First-principles data

MnPt3O6 in Cmmm, #65, neutral vacancy on the O sublattice (3-fold site), 30-atom cell / HISS (remark: not the ground state; doubtful: the moment doesn't fit the electron count, so bands are partly filled on this k-mesh) / computed largest energy gap near the Fermi level 0.814 eV / computed ε(lowest unoccupied) − ε(highest occupied) 0.000 eV / net μ_spin per cell 14.5 Bohr magnetons / highest spin moment of any atom 4.514 Bohr magnetons
ordered W0.25Mo0.75S1.5Te0.5 in P3m1, #156, Cr replacing Mo (site 1 of 3), 1 in 9 / HISS / computed largest energy gap near the Fermi level 0.497 eV / computed ε(lowest unoccupied) − ε(highest occupied) 0.497 eV
Mg2Sn2GeO8 in C2/m, Ga substituting for Sn, 1 in 4 / PBE0 (remark: doubtful) / computed largest energy gap near the Fermi level 2.822 eV
hexagonal perovskite Ba5Nb4O15 / M06-2X / computed largest energy gap near the Fermi level 7.304 eV / computed ε(lowest unoccupied) − ε(highest occupied) 7.304 eV; vs observed: band gap 3.59 eV (powder, UV-vis diffuse reflectance)
aluminum nitride (AlN) in F-43m, #216, Pd replacing Al, 1 in 27 / PBEsol+U / computed largest energy gap near the Fermi level 1.480 eV / computed ε(lowest unoccupied) − ε(highest occupied) 0.122 eV; vs observed: undoped AlN (zinc blende, F-43m): band gap 5.34 eV (indirect)
ordered Cd0.25Hg0.75S0.5Te0.5 in Amm2, #38 / PBEsol0 / computed largest energy gap near the Fermi level 0.761 eV / computed ε(lowest unoccupied) − ε(highest occupied) 0.761 eV
RaCd2Sb2 in P-3m1, #164, Au replacing Cd, 1 in 12 / HSE06 hybrid DFT / computed largest energy gap near the Fermi level 0.251 eV / computed ε(lowest unoccupied) − ε(highest occupied) 0.000 eV
HgZn5S3Se3 in Pm, neutral Se vacancy (site 2 of 3), 24-atom cell / HSE06 hybrid DFT / computed largest energy gap near the Fermi level 1.920 eV / computed ε(lowest unoccupied) − ε(highest occupied) 1.920 eV
GeCu2O4 in Fddd, #70, Mo replacing Ge, 1 in 4 / BEEF-vdW (remark: doubtful) / computed largest energy gap near the Fermi level 0.611 eV
thortveitite (scandium disilicate), C replacing Si, 1 in 6 / DFT (PBEsol) / computed largest energy gap near the Fermi level 4.093 eV / computed ε(lowest unoccupied) − ε(highest occupied) 4.093 eV
tetragonal copper cadmium germanium selenide / HSE06 hybrid DFT (remark: doubtful) / computed largest energy gap near the Fermi level 0.862 eV; vs observed: band gap 1.2 eV (tetragonal stannite, single crystal, 300 K, optical absorption)
ordered Ga0.125Al0.875P0.375As0.625 in Pm, #6 / DD-RSH-CAM / computed largest energy gap near the Fermi level 2.145 eV / computed ε(lowest unoccupied) − ε(highest occupied) 2.145 eV
BaAgSbSe3 in P21/m, #11, Pb replacing Sb, 1 in 4 / HSE06 hybrid DFT / computed largest energy gap near the Fermi level 1.429 eV / computed ε(lowest unoccupied) − ε(highest occupied) 0.000 eV
InGeTe3, P replacing Te in a sheet, 16.7% P / rSCAN / computed largest energy gap near the Fermi level 1.153 eV / computed ε(lowest unoccupied) − ε(highest occupied) 0.000 eV
SiO2 in C2 / DSH / computed largest energy gap near the Fermi level 11.18 eV / computed ε(lowest unoccupied) − ε(highest occupied) 11.18 eV; vs observed: SiO2 (amorphous, fused silica): band gap 9.0 eV (298 K)
stannite-type copper cadmium tin selenide / PBEsol0 (remark: doubtful) / computed largest energy gap near the Fermi level 1.073 eV; vs observed: band gap 0.9 eV (stannite, 298 K)
MgVO3 in Cmcm, #63, Al replacing Mg, 1 in 6 / mBEEF / computed largest energy gap near the Fermi level 1.544 eV / computed ε(lowest unoccupied) − ε(highest occupied) 0.118 eV
Na3Ba3PBi2 in P31m, #157 / HSE06 hybrid DFT / computed largest energy gap near the Fermi level 0.898 eV / computed ε(lowest unoccupied) − ε(highest occupied) 0.898 eV
ordered GaP0.25As0.5Sb0.25 in Pm, #6, Se replacing As (site 1 of 2), 1 in 8 / HSE06 hybrid DFT / computed largest energy gap near the Fermi level 0.457 eV / computed ε(lowest unoccupied) − ε(highest occupied) 0.000 eV
Ba3NiO4 in R-3c, #167, Si replacing O (next to 1 Ni), 12.5% Si / DFT (PBEsol) (remark: doubtful: the moment doesn't fit the electron count, so bands are partly filled on this k-mesh) / computed largest energy gap near the Fermi level 0.424 eV / computed ε(lowest unoccupied) − ε(highest occupied) 0.000 eV
CsSnF3 in Pnma, neutral Cs vacancy, 40-atom cell / r²SCAN+D3(BJ)-ATM / computed largest energy gap near the Fermi level 3.709 eV / computed ε(lowest unoccupied) − ε(highest occupied) 0.000 eV
chalcopyrite cadmium germanium arsenide, Ru replacing Ge, 10% Ru / HSE06 hybrid DFT / computed largest energy gap near the Fermi level 0.674 eV / computed ε(lowest unoccupied) − ε(highest occupied) 0.674 eV; vs observed: undoped CdGeAs2 (I-42d): band gap 0.53 eV
2H-MoS2 in P63/mmc, Ir substituting for Mo, 1 in 8 / rVV10 / computed largest energy gap near the Fermi level 0.222 eV / computed ε(lowest unoccupied) − ε(highest occupied) 0.000 eV
SrAl2P2 in P63/mmc, #194, Pb replacing Al, 1 in 12 / HSE06 hybrid DFT (remark: doubtful) / computed largest energy gap near the Fermi level 0.449 eV / net μ_spin per cell 0.500 Bohr magnetons / highest spin moment of any atom 0.022 Bohr magnetons